HgMoNSb [P3m1] by DFT (PBE) -> crystal density 6.105 g/cc, average nearest-neighbor distance 2.251 Å, lattice parameter a 4.814 Å, c 5.860 Å, Mo-site bond distance averaged over the first neighbor shell 1.654 Å
YLuAl2O6 [I-42m], external pressure of 20 GPa by r2SCAN meta-GGA -> volume 9 A^3/atom
ordered Mg0.5Zn0.5O [Cm], biaxially strained by -1% in the (010) plane by DFT (PBEsol) -> effective mass of electrons 0.26 m₀
AlB2-type ZrB2 [P6/mmm] by rev-vdW-DF2 -> average DOS within approximately ±0.2 eV of the Fermi level 0.104 states/eV per atom
CoZnTe2 [R3m], uniaxially strained by +1.5% along [1-100] by MACE-MPA-0 (machine-learned potential) -> energy difference ΔE with respect to the unstrained lattice 0.794 meV atom⁻¹, uniaxial stress (tension positive) 0.653 GPa
MgZn2O3 [Cm], +1.5% biaxial strain in the (001) plane, other dimensions held by rigid-ion Morse (force field) -> energy difference ΔE with respect to the unstrained lattice 4.727 meV atom⁻¹, ⟨σ∥⟩ (tension positive) 4.184 GPa
Rh2Co3Cu3Al8 [Pmm2] by PET-OMat-S (machine-learned potential) -> bulk modulus 150 GPa
CuAsTe2 [R-3m] by r2SCAN meta-GGA -> volume 23 A^3/atom
NiCuBC [Amm2] by DFT-LDA -> volume 8 A^3/atom
Ni3Sn4 [C2/m], biaxially strained by +1% in the (001) plane by DFT (PBE) -> average DOS within approximately ±0.2 eV of the Fermi level 0.453 states/eV per atom, energy difference ΔE with respect to the unstrained lattice 1.662 meV atom⁻¹, ⟨σ∥⟩ (tension positive) 1.524 GPa
ZrNbSiGe [Pmm2] by DFT (PBEsol) -> heat of formation -0.5 eV per atom
cubic perovskite SrTiO3, biaxially strained by +0.5% in the (001) plane by rigid-ion Morse (force field) -> energy difference ΔE with respect to the unstrained lattice 0.474 meV atom⁻¹, ⟨σ∥⟩ (tension positive) 1.250 GPa
HfGeSiO6 [P2] by r2SCAN meta-GGA -> effective mass of electrons 0.61 m₀
WMo6C7 [P-6m2] by DFT (PBEsol) -> average DOS within approximately ±0.4 eV of the Fermi level 0.214 states/eV per atom
PtCoO2 delafossite, uniaxially strained by -1.5% along [11-20] by PET-OMat-S (machine-learned potential) -> energy difference ΔE with respect to the unstrained lattice 2.068 meV atom⁻¹, uniaxial stress (tension positive) -4.185 GPa
ordered ZnS0.625Se0.375 [P3m1] by r2SCAN meta-GGA -> volume 21 A^3/atom
pyrophanite (MnTiO3) [R-3], uniaxially strained by +2% along [0001] by PW91 -> maximum site-projected spin moment 4.223 μ_B [experimental value: unstrained MnTiO3 (R-3): ordered moment 4.529 μB (for Mn, 5 K, neutron powder diffraction)]
CdMgSSe [P3m1] by HSE06@PBE -> calculated band gap 2.3 eV
Zn2InAlO5 [P63/mmc] by SevenNet-l3i5 (machine-learned potential) -> c44 47.43 GPa, νH 0.347, longitudinal wave speed cL in a polycrystal 6.393 km s⁻¹, S-wave velocity of the polycrystalline material 3.091 km s⁻¹, Debye characteristic temperature from elastic data 453.7 K
HfSSe, sheet by rSCAN (remark: doubtful) -> VBM depth below vacuum 6.1 eV
Sc4InAl3N8 [C2/m] by DFT (PBE) -> static dielectric constant 56
NiAu [R-3m], -1% biaxial strain in the (0001) plane by DFT (PBE) -> magnetic moment per atom 0.2 Bohr magnetons per atom
HfTi2VO8 [Imm2] by MACE-MPA-0 (machine-learned potential) (remark: without LO-TO splitting) -> highest optical phonon frequency at Γ 754 1/cm
WMo3Te8 [Pm], +1% uniaxial strain along [010] by DFT (PBE) -> average DOS within approximately ±0.4 eV of the Fermi level 0.349 states/eV per atom
ordered Mg0.75Zn0.25O [P-3m1], ordered, space group P-3m1, 50% unlike pairs by rigid-ion Morse (force field) -> volume 11 A^3/atom
ordered Ga0.625Al0.375N [Cm], (001)-plane biaxial strain: +2.4%, cell clamped out of plane by HSE06@PBE -> calculated direct gap Eg,dir 3.375 eV
Co2PtSi6 [Immm], lattice parameters set to Co2NiSi6 values by DFT (PBEsol) -> average DOS within approximately ±0.2 eV of the Fermi level 0.239 states/eV per atom
ordered ZrS1.5Se0.5 [P3m1] by optB88-vdW (remark: doubtful) -> average DOS within approximately ±0.2 eV of the Fermi level 0.145 states/eV per atom
InAuSb2 [P3m1] by PET-OMat-S (machine-learned potential) -> heat of formation 0.0 eV per atom
ordered Ga0.5Al0.5Sb [R3m], uniaxially strained by -3% along [11-20] by PBE0@PBE -> calculated band gap 1.5 eV
ordered ZrSi0.25Ge0.75 [Pmm2] by DFT (PBE) -> average DOS within approximately ±0.2 eV of the Fermi level 0.353 states/eV per atom
ordered Si0.5Ge0.5 [P21] by DFT-LDA -> volume 19 A^3/atom